Calculated properties

r²SCAN gives Mg4Ni in Ibam an absorptive part of the interband relative permittivity at 3 eV of 7.3 and an absorptive part of the interband relative permittivity at 5 eV of 1.6.
r²SCAN predicts that Ba5Si4 in C2/m has a Ba 5p electron count per atom (filled states) of 6.0, a band center ε_5p − E_F of occupied Ba states of -14.18 eV, a Si 3p electron count per atom (filled states) of 3.8 and a band center ε_3p − E_F of occupied Si states of -1.89 eV.
r²SCAN+rVV10 predicts that CsScTeSe in R3m has a m_e* (∥ ab) of 0.55 m0 and a m_e* along c of 1.2 m0.
r²SCAN+rVV10 predicts that C13H14N6O3 in P-1 has a shortest C–H bond length of 1.08 angstrom, a N–N nearest-neighbor distance of 1.13 angstrom, a shortest C–O bond length of 1.21 angstrom, a C–C nearest-neighbor distance of 1.38 angstrom and a shortest C–N bond length of 1.45 angstrom.
r²SCAN predicts that chalcopyrite MgSiAs2 in I-42d has a bulk modulus divided by modulus of rigidity of 2.03, a longitudinal acoustic velocity of 5.50 km/s, a transverse speed of sound of 3.00 km/s, a v_m of 3.34 km/s, a θ_Debye of 348 K and a lower limit of lattice thermal conductivity of 0.78 W/(m·K).
r²SCAN gives Sc8C3Se2 in C2/m a ⟨V_Bader⟩(Sc) of 14.7 Å³, a ⟨V_Bader⟩(C) of 20.8 Å³ and a ⟨V_Bader⟩(Se) of 29.8 Å³.
r²SCAN+U gives CaFe4O6 in Cmcm a C44 of 49.0 GPa, a C55 of 74.5 GPa and a C66 of 88.0 GPa.
r²SCAN predicts that CuCrTiSe4 in Imma has a mean Bader charge on copper atoms of 0.49 e, a mean Bader charge on chromium atoms of 1.26 e, a mean Bader charge on titanium atoms of 1.73 e and a mean Bader charge on selenium atoms of -0.87 e.
In experiments on BiTeCl (P63mc), the electron mass is 0.2 m_e (doped, in the basal plane, Shubnikov-de Haas oscillations). r²SCAN+rVV10 predicts that BiTeCl in P3m1 has an average electron effective mass of 0.21 m0.
r²SCAN+rVV10 gives CeScI4 in P2/m a volume per atom of 37.3 Å³ per atom.
r²SCAN+rVV10 gives TlPdScCl6 in P312 a volume per atom of 28.0 Å³ per atom.
r²SCAN gives SrCaLa2Rh in P4/mmm a resistivity × MFP, worst axis of 38.6 ×10⁻¹⁶ Ω m².